DFT results

## Zn4GeSe5 [I4]
PET-OMAD-S (machine-learned potential) results
lowest zone-center optical phonon frequency (negative if imaginary): 60.65 1/cm

## Hf$_{3}$NbTa$_{4}$Ge$_{4}$ [Amm2]
r2SCAN results
mean density of states in a window of roughly ±0.4 eV centred on E$_{F}$: 0.352 states/eV per atom
max. Γ phonon freq. (computed cell): 262.2 1/cm

## Hf$_{2}$Ti$_{2}$C [P$\bar{3}$m1]
PBEsol results
C$_{33}$: 210.0 GPa
C$_{44}$: 55.10 GPa
Poisson's ratio (Voigt–Reuss–Hill average): 0.261
polycrystalline longitudinal sound velocity: 4.907 km/s
polycrystalline transverse sound velocity: 2.790 km/s
Debye temperature Θ$_{D}$ from the average sound velocity: 362.1 K

## PdSbAs [Pmn2$_{1}$], +0.8% biaxial strain in the (001) plane
LDA results
average volume per atom: 20.7 Å^3/atom

## cubic LiBaIrH6 [F-43m]
PBEsol results
average volume per atom: 12.1 Å^3/atom

## Ir6Zn3ZrAl2 [Immm], +1.5% biaxial strain in the (100) plane
LDA results
mean density of states in a window of roughly ±0.4 eV centred on E$_{F}$: 0.256 states/eV per atom

## ferric arsenate (FeAsO$_{4}$) [I4$_{1}$md]
HISS results
remark: doubtful: the run may have ended in a false, metastable or unconverged electronic or spin state
largest local spin magnetic moment μ$_{spin}$: 0.916 Bohr magnetons
experiment: FeAsO4 (P21/c): ordered moment = 4.01 μB (for Fe, 4.2 K, time-of-flight neutron powder diffraction)

## ZrSiGe$_{2}$O$_{8}$ [Immm], at 5 GPa
SCAN0 results
average volume per atom: 9.5 Å^3/atom

## YMo2Al4 [I4/mmm]
MACE-MPA-0 (machine-learned potential) results
remark: without LO-TO splitting
top zone-centre optical mode: 304 1/cm

## Ga5PSb4 [Imm2], on the lattice of In5PSb4
PBEsol results
calculated electronic band gap: 0.00 eV

## ZrIn$_{6}$ [Fm$\bar{3}$m]
MACE-MPA-0 (machine-learned potential) results
average volume per atom: 25.6 Å^3/atom

## BaPdP$_{2}$ [Cmcm]
PBEsol results
mean density of states in a window of roughly ±0.2 eV centred on E$_{F}$: 0.341 states/eV per atom

## LiCuH [P4/mmm]
LDA results
mean density of states in a window of roughly ±0.2 eV centred on E$_{F}$: 0.224 states/eV per atom
avg. Fermi velocity v$_{F}$: 8.397 10⁵ m/s

## AgPdAu$_{6}$ [I4/mmm]
PET-MAD-S 1.6 (machine-learned potential) results
average volume per atom: 17.4 Å^3/atom

## CdZn2O3 [P31m]
PBEsol results
heat of formation: -1.29 eV atom⁻¹

## L12 Ni$_{3}$Co [Pm$\bar{3}$m]
r2SCAN results
magnetization M: 1.03 μ_B/atom
experiment: Ni3Co (Fm-3m): saturation moment per atom = 0.9 μB (extrapolated to 0 K and infinite field, magnetic induction)